Formula	Symmetry	Case	Functional	Cell volume per atom [Å3/atom]	lab value
lithium hydride	R3m	(0001) in-plane biaxial strain of -4.5%	DFT-PBEsol	7	unstrained LiH (Fm-3m): volume 8.16 Å³/atom (diffraction)
K₂AsOF₅	I4mm	-	DFT (LDA)	14	-